Relaxed structures from a DFT study of interstitial Fe in Si3N4 (P63/m)

They can include metastable forms, forms that only their symmetry keeps from distorting, and reference structures, such as a clean host or a free molecule. Many lattices were held, and may come from another functional.

A supercell with the defect (1 Fe, 48 N and 36 Si atoms, charge +2, net moment 4 μB), relaxed in r2SCAN:
85
Lattice="3.8027 -6.5864 5.8111 -7.6053 0 5.8111 -3.8027 -6.5864 -5.8111" pbc="T T T"
Fe -3.803 -6.586 -2.906
N -2.843 -8.654 -2.19
N -6.08 -6.384 -2.185
N -2.504 -4.733 -2.192
N -1.022 -10.987 -0.731
Si -3.608 -9.26 -0.706
N -5.19 -8.56 -0.711
N -9.005 -6.793 -0.733
N -1.413 -6.802 -0.718
Si -6.217 -5.421 -0.705
Si -1.588 -5.081 -0.707
N -4.814 -4.405 -0.717
N -1.38 -1.978 -0.73
Si -0.195 -10.499 0.706
N -7.614 -8.775 0.74
N -2.781 -8.772 0.731
N -0.003 -8.792 0.741
Si -6.022 -8.104 0.744
Si -8.993 -7.752 0.705
Si -1.381 -7.751 0.741
N -6.205 -6.38 0.733
N -2.422 -4.608 0.731
Si -4.007 -3.906 0.743
N -3.79 -2.192 0.741
Si -2.215 -1.505 0.707
Si -9.165 -5.03 2.15
Si -2.472 -12.008 2.16
Si -5.407 -11.652 2.171
N -0.959 -11.105 2.19
N -3.813 -10.965 2.181
Si -3.599 -9.245 2.186
N -5.176 -8.548 2.186
N -9.131 -6.789 2.186
N -1.419 -6.796 2.183
Si -6.209 -5.434 2.187
Si 1.388 -5.445 2.172
Si -1.604 -5.083 2.186
N -7.592 -4.388 2.184
N -4.816 -4.415 2.184
N -0.007 -4.411 2.181
Si -7.387 -2.665 2.172
Si 0.231 -2.732 2.156
N -1.299 -1.853 2.192
N -6.232 -11.211 3.626
Si -7.809 -10.514 3.625
N -7.595 -8.794 3.63
N -2.766 -8.78 3.632
N 0.006 -8.762 3.63
Si -6.001 -8.107 3.64
Si 1.604 -8.09 3.626
Si -1.388 -7.728 3.639
N -6.22 -6.387 3.633
N 1.419 -6.376 3.629
N -2.422 -4.593 3.631
Si -4.021 -3.922 3.639
N -6.592 -2.171 3.627
N -3.816 -2.198 3.628
Si -5.199 -1.152 3.624
Si -0.231 -10.441 3.655
Si -8.936 -7.751 3.651
Si -2.243 -1.556 3.661
Si -5.386 -11.655 5.067
N -3.794 -10.984 5.071
Si -3.586 -9.261 5.085
N -5.173 -8.564 5.088
N -1.403 -6.784 5.088
Si -6.228 -5.436 5.085
Si 1.381 -5.421 5.07
Si -1.594 -5.061 5.085
N -7.618 -4.394 5.07
N -4.832 -4.408 5.087
N 0.003 -4.381 5.071
Si -7.401 -2.68 5.069
N -6.218 -11.199 6.522
N -2.773 -8.764 6.535
Si -6.011 -8.112 6.538
Si -1.377 -7.737 6.538
N -6.202 -6.388 6.535
N 1.413 -6.37 6.529
N -2.432 -4.609 6.534
Si -4.019 -3.911 6.537
N -6.594 -2.181 6.528
N -5.183 -8.579 7.991
N -1.385 -6.786 7.99
N -4.84 -4.393 7.99

A supercell with the defect (1 Fe, 120 N and 90 Si atoms, charge +2, net moment 4 μB), relaxed in r2SCAN:
211
Lattice="0 -13.1728 0 -11.408 -6.5864 0 0 0 -14.5277" pbc="T T T"
N -10.032 -17.795 -13.806
N -11.403 -15.37 -13.809
N -6.584 -15.357 -13.805
N -3.805 -15.365 -13.811
Si -9.811 -14.69 -13.797
Si -5.189 -14.326 -13.797
N -10.007 -12.967 -13.805
N -2.389 -12.965 -13.806
N -6.227 -11.199 -13.804
Si -7.817 -10.506 -13.797
Si -0.206 -10.499 -13.797
N -10.395 -8.761 -13.807
N -7.609 -8.788 -13.808
N -2.787 -8.753 -13.798
Si -6.023 -8.112 -13.78
Si -8.989 -7.746 -13.797
Si -1.374 -7.749 -13.781
N -6.186 -6.385 -13.802
N -2.435 -4.626 -13.803
Si -4.012 -3.904 -13.784
Si -2.214 -1.517 -13.798
N -3.801 -10.978 -12.357
N -1.018 -10.994 -12.351
N -9.012 -6.795 -12.351
N -7.606 -4.393 -12.358
N -0.001 -4.39 -12.359
N -1.379 -1.972 -12.352
Si -9.197 -18.244 -12.347
Si -7.395 -15.849 -12.346
N -8.978 -15.14 -12.349
N -5.215 -13.379 -12.35
Si -10.027 -12.018 -12.346
Si -2.418 -12.017 -12.347
Si -5.394 -11.654 -12.345
N -8.623 -11.001 -12.349
Si -11.201 -9.259 -12.347
Si -3.593 -9.263 -12.339
N -5.178 -8.559 -12.343
N -1.408 -6.792 -12.345
Si -6.225 -5.431 -12.341
Si -1.59 -5.068 -12.342
N -4.823 -4.411 -12.347
N -10.033 -17.791 -10.898
N -11.406 -15.368 -10.897
N -6.587 -15.351 -10.896
N -3.804 -15.367 -10.898
Si -9.815 -14.69 -10.894
Si -5.187 -14.329 -10.894
N -10.001 -12.966 -10.896
N -2.392 -12.966 -10.897
N -6.229 -11.202 -10.895
Si -7.814 -10.501 -10.894
Si -0.208 -10.498 -10.895
N -10.391 -8.761 -10.898
N -7.606 -8.784 -10.896
N -2.782 -8.761 -10.895
Si -6.016 -8.108 -10.89
Si -8.988 -7.744 -10.895
Si -1.379 -7.743 -10.891
N -6.196 -6.383 -10.896
N -2.429 -4.616 -10.898
Si -4.013 -3.91 -10.893
Si -2.212 -1.518 -10.895
Si -9.198 -18.242 -9.445
Si -7.397 -15.847 -9.444
N -8.98 -15.141 -9.441
N -5.214 -13.379 -9.442
Si -10.026 -12.016 -9.444
Si -2.419 -12.017 -9.445
Si -5.393 -11.655 -9.444
N -8.622 -10.998 -9.441
N -3.802 -10.978 -9.441
N -1.019 -10.995 -9.443
Si -11.199 -9.259 -9.445
Si -3.592 -9.263 -9.446
N -5.176 -8.557 -9.441
N -9.013 -6.793 -9.443
N -1.409 -6.79 -9.442
Si -6.227 -5.43 -9.448
Si -1.589 -5.065 -9.449
N -7.607 -4.391 -9.442
N -4.823 -4.412 -9.444
N 0.001 -4.389 -9.443
N -1.377 -1.97 -9.443
N -10.036 -17.792 -7.99
N -6.588 -15.351 -7.988
N -3.804 -15.368 -7.982
Si -9.816 -14.688 -7.992
Si -5.187 -14.329 -7.992
N -10.001 -12.964 -7.988
N -2.39 -12.967 -7.989
N -6.226 -11.201 -7.987
Si -7.812 -10.5 -7.992
Si -0.21 -10.497 -7.993
N -10.39 -8.758 -7.99
N -7.604 -8.783 -7.98
N -2.783 -8.761 -7.992
N 0 -8.78 -7.981
Si -6.016 -8.105 -7.997
Si -8.986 -7.742 -7.993
Si -1.38 -7.742 -7.997
N -6.198 -6.381 -7.994
N -2.428 -4.614 -7.996
Si -4.012 -3.91 -8
Si -2.211 -1.519 -7.994
Si -3.594 -9.269 -6.555
Si -6.232 -5.424 -6.558
Si -1.583 -5.06 -6.558
Si -9.203 -18.242 -6.542
N -7.611 -17.562 -6.53
Si -7.4 -15.846 -6.542
N -8.981 -15.137 -6.533
N -5.216 -13.38 -6.533
Si -10.024 -12.013 -6.542
Si -2.416 -12.02 -6.542
Si -5.392 -11.656 -6.541
N -11.404 -10.972 -6.531
N -8.618 -10.998 -6.532
N -3.8 -10.98 -6.529
N -1.022 -10.989 -6.534
Si -11.197 -9.254 -6.542
N -5.17 -8.547 -6.536
N -9.007 -6.793 -6.534
N -1.419 -6.788 -6.537
N -4.818 -4.42 -6.54
N -1.378 -1.974 -6.535
N -10.042 -17.789 -5.083
N -6.58 -15.366 -5.082
Si -9.816 -14.684 -5.089
Si -5.19 -14.331 -5.089
N -10.019 -12.962 -5.081
N -2.39 -12.973 -5.083
N -6.217 -11.186 -5.08
Si -7.809 -10.501 -5.088
Si -0.215 -10.493 -5.087
N -10.384 -8.756 -5.083
N -7.591 -8.782 -5.063
N -2.788 -8.765 -5.088
N -0.005 -8.769 -5.065
Si -6.016 -8.093 -5.106
Si -8.979 -7.74 -5.087
Si -1.387 -7.748 -5.108
N -6.203 -6.372 -5.091
N -2.418 -4.607 -5.094
Si -4.004 -3.912 -5.11
N -3.81 -2.204 -5.068
Si -2.213 -1.525 -5.089
Si -3.566 -9.313 -3.651
Si -6.282 -5.418 -3.658
Si -1.557 -5.022 -3.662
Si -9.214 -18.242 -3.635
N -7.622 -17.551 -3.622
Si -7.401 -15.83 -3.633
N -8.977 -15.129 -3.633
N -5.223 -13.383 -3.632
Si -10.01 -12.02 -3.633
Si -2.413 -12.03 -3.635
Si -5.405 -11.667 -3.632
N -11.393 -10.971 -3.623
N -8.615 -11.005 -3.632
N -3.806 -10.994 -3.622
N -1.034 -10.977 -3.629
Si -11.191 -9.246 -3.636
N -5.1 -8.439 -3.616
N -8.989 -6.789 -3.629
N -1.538 -6.784 -3.618
N -4.772 -4.512 -3.626
N -1.385 -1.993 -3.63
Fe -3.802 -6.586 -2.904
N -10.036 -17.803 -2.178
N -11.392 -15.381 -2.189
N -6.571 -15.369 -2.182
N -3.8 -15.352 -2.189
Si -9.799 -14.69 -2.176
Si -5.193 -14.316 -2.176
N -10.024 -12.971 -2.182
N -2.382 -12.963 -2.179
N -6.221 -11.179 -2.181
Si -7.822 -10.513 -2.175
Si -0.204 -10.516 -2.178
N -10.399 -8.755 -2.179
N -7.621 -8.789 -2.189
N -2.833 -8.66 -2.186
Si -1.323 -7.754 -2.153
Si -9.004 -7.739 -2.179
N -6.068 -6.388 -2.193
N -2.505 -4.734 -2.195
Si -4.039 -3.859 -2.16
Si -2.2 -1.506 -2.179
Si -6.048 -8.151 -2.15
Si -9.197 -18.248 -0.723
Si -7.391 -15.853 -0.724
N -8.972 -15.144 -0.728
N -5.216 -13.373 -0.728
Si -10.034 -12.019 -0.724
Si -2.415 -12.015 -0.722
Si -5.392 -11.648 -0.723
N -8.629 -11.004 -0.728
N -3.795 -10.969 -0.743
N -1.025 -10.98 -0.73
Si -11.205 -9.258 -0.724
Si -3.602 -9.261 -0.701
N -5.188 -8.565 -0.717
N -8.994 -6.797 -0.73
N -1.403 -6.801 -0.72
Si -6.218 -5.425 -0.704
Si -1.589 -5.08 -0.705
N -7.6 -4.404 -0.746
N -4.817 -4.408 -0.723
N -0.015 -4.391 -0.748
N -1.389 -1.987 -0.731

A supercell with the defect (1 Fe, 48 N and 36 Si atoms, charge +2, net moment 4 μB), relaxed in HSE06:
85
Lattice="3.7991 -6.5802 5.8041 -7.5982 0 5.8041 -3.7991 -6.5802 -5.8041" pbc="T T T"
Fe -3.799 -6.58 -2.902
N -2.841 -8.642 -2.187
N -6.059 -6.379 -2.184
N -2.5 -4.722 -2.184
N -1.023 -10.977 -0.73
Si -3.601 -9.252 -0.705
N -5.18 -8.547 -0.713
N -8.996 -6.785 -0.731
N -1.408 -6.793 -0.714
Si -6.212 -5.417 -0.704
Si -1.586 -5.073 -0.705
N -4.809 -4.402 -0.716
N -1.378 -1.977 -0.731
Si -0.198 -10.489 0.706
N -7.606 -8.765 0.74
N -2.775 -8.764 0.731
N -0.002 -8.784 0.741
Si -6.015 -8.097 0.742
Si -8.984 -7.744 0.705
Si -1.377 -7.742 0.741
N -6.2 -6.375 0.732
N -2.421 -4.603 0.731
Si -4.005 -3.902 0.742
N -3.788 -2.19 0.739
Si -2.213 -1.507 0.705
Si -2.47 -11.999 2.154
Si -5.402 -11.639 2.169
N -0.958 -11.098 2.188
N -3.809 -10.956 2.18
Si -3.593 -9.238 2.184
N -5.17 -8.541 2.182
N -9.137 -6.781 2.185
N -1.418 -6.788 2.181
Si -6.204 -5.43 2.185
Si 1.385 -5.441 2.169
Si -1.603 -5.076 2.184
Si -9.159 -5.021 2.153
N -7.585 -4.385 2.181
N -4.813 -4.411 2.182
N -0.006 -4.408 2.18
Si -7.378 -2.664 2.17
Si 0.231 -2.731 2.154
N -1.299 -1.858 2.185
N -6.227 -11.2 3.623
Si -7.804 -10.503 3.621
N -7.588 -8.785 3.625
N -2.761 -8.772 3.628
N 0.006 -8.753 3.625
Si -5.995 -8.102 3.635
Si 1.604 -8.084 3.621
Si -1.385 -7.719 3.636
N -6.215 -6.383 3.628
N 1.418 -6.372 3.624
N -2.421 -4.586 3.628
Si -4.019 -3.916 3.635
N -6.585 -2.169 3.623
N -3.812 -2.195 3.623
Si -5.193 -1.15 3.62
Si -0.231 -10.429 3.651
Si -8.927 -7.741 3.651
Si -2.238 -1.559 3.652
Si -5.382 -11.643 5.062
N -3.791 -10.975 5.065
Si -3.581 -9.254 5.079
N -5.167 -8.558 5.081
N -1.403 -6.776 5.082
Si -6.224 -5.432 5.079
Si 1.377 -5.418 5.063
Si -1.593 -5.054 5.079
N -7.61 -4.39 5.066
N -4.828 -4.404 5.081
N 0.003 -4.377 5.064
Si -7.392 -2.678 5.063
N -6.217 -11.193 6.517
N -2.77 -8.756 6.528
Si -6.005 -8.106 6.53
Si -1.374 -7.728 6.53
N -6.195 -6.384 6.527
N 1.408 -6.367 6.519
N -2.431 -4.602 6.527
Si -4.017 -3.906 6.53
N -6.588 -2.178 6.521
N -5.177 -8.574 7.981
N -1.383 -6.777 7.981
N -4.837 -4.388 7.981

A supercell with the defect (1 Fe, 48 N and 36 Si atoms, charge +2, net moment 4 μB), relaxed in PBEsol:
85
Lattice="3.8129 -6.6042 5.8211 -7.6259 0 5.8211 -3.8129 -6.6042 -5.8211" pbc="T T T"
Fe -3.812 -6.604 -2.908
N -2.848 -8.661 -2.19
N -6.077 -6.411 -2.19
N -2.514 -4.74 -2.19
N -1.039 -11.018 -0.735
Si -3.603 -9.285 -0.706
N -5.192 -8.585 -0.712
N -9.022 -6.8 -0.735
N -1.407 -6.808 -0.712
Si -6.24 -5.446 -0.706
Si -1.596 -5.082 -0.706
N -4.839 -4.419 -0.713
N -1.378 -1.995 -0.735
Si -0.21 -10.528 0.706
N -7.634 -8.797 0.743
N -2.774 -8.795 0.736
N -0.003 -8.817 0.743
Si -6.035 -8.137 0.746
Si -9.012 -7.762 0.707
Si -1.374 -7.762 0.746
N -6.23 -6.408 0.735
N -2.435 -4.609 0.735
Si -4.03 -3.914 0.746
N -3.802 -2.198 0.743
Si -2.216 -1.522 0.706
Si -2.482 -12.056 2.159
Si -5.423 -11.67 2.175
N -0.965 -11.151 2.19
N -3.819 -10.996 2.186
Si -3.595 -9.273 2.192
N -5.183 -8.581 2.19
N -9.175 -6.797 2.191
N -1.416 -6.802 2.19
Si -6.233 -5.458 2.192
Si 1.38 -5.465 2.175
Si -1.61 -5.081 2.192
Si -9.2 -5.031 2.159
N -7.613 -4.402 2.186
N -4.84 -4.429 2.19
N -0.006 -4.414 2.186
Si -7.395 -2.676 2.175
Si 0.243 -2.725 2.16
N -1.299 -1.864 2.191
N -6.255 -11.231 3.632
Si -7.843 -10.539 3.63
N -7.619 -8.816 3.636
N -2.759 -8.804 3.639
N 0.006 -8.794 3.636
Si -6.016 -8.142 3.647
Si 1.61 -8.127 3.63
Si -1.38 -7.743 3.647
N -6.246 -6.416 3.639
N 1.416 -6.406 3.632
N -2.434 -4.591 3.639
Si -4.043 -3.928 3.647
N -6.599 -2.175 3.632
N -3.825 -2.202 3.635
Si -5.205 -1.146 3.63
Si -0.243 -10.483 3.662
Si -8.957 -7.756 3.663
Si -2.239 -1.573 3.662
Si -5.404 -11.675 5.076
N -3.804 -11.015 5.079
Si -3.583 -9.289 5.094
N -5.18 -8.598 5.097
N -1.403 -6.791 5.097
Si -6.253 -5.461 5.094
Si 1.375 -5.447 5.076
Si -1.602 -5.062 5.094
N -7.637 -4.406 5.079
N -4.855 -4.423 5.096
N 0.003 -4.391 5.079
Si -7.409 -2.69 5.076
N -6.246 -11.227 6.534
N -2.77 -8.785 6.547
Si -6.024 -8.146 6.549
Si -1.372 -7.748 6.549
N -6.223 -6.417 6.546
N 1.407 -6.4 6.534
N -2.445 -4.61 6.546
Si -4.043 -3.919 6.549
N -6.6 -2.185 6.534
N -5.192 -8.617 8.004
N -1.38 -6.792 8.004
N -4.866 -4.404 8.004
